First-principles data

In the lab, PtSrSi (P213) shows a = 6.499 Å (single crystal, 293 K, single-crystal X-ray diffraction). Within DFT-PBEsol, cubic PtSrSi (No. 198) is found to have a lattice constant a of 6.480 angstrom, a mass density of 7.587 g/cm³, a mean distance to the closest neighbouring atom of 2.613 angstrom and a shortest interatomic distance of 2.339 angstrom.
The (0 1 0) face of orthorhombic TiSi (titanium monosilicide) (No. 65) (8.2 Å film) was studied in WC (remark: doubtful: it includes the strain energy of another functional's geometry), where its E_surf equals 1.45 J/m².
The (0 0 1) face of GaCsS2-mC16 (No. 15) (13.8 Å film) was studied in DFT-PBE, where its E_surf equals 0.36 J/m².
Within DFT-PBE, the (11-20) surface of IrRh2 (P-3m1) (5.4 Å film) is found to have a mean distance to the closest neighbouring atom of 2.570 angstrom, a film thickness (nucleus to nucleus) of 3.855 angstrom and a shortest interatomic distance of 2.528 angstrom.